DFT results

| Compound | Space group | Functional | Static dielectric constant | lab value |
|---|---|---|---|---|
| PZT 50/50 | P4mm, tetragonal | GGA-PBEsol | 128.2 | PbZr0.5Ti0.5O3 (tetragonal perovskite, mainly c-axis oriented, slight rhombohedral content, P4mm): static permittivity 250 (film, along c, 300 K, LCR meter) |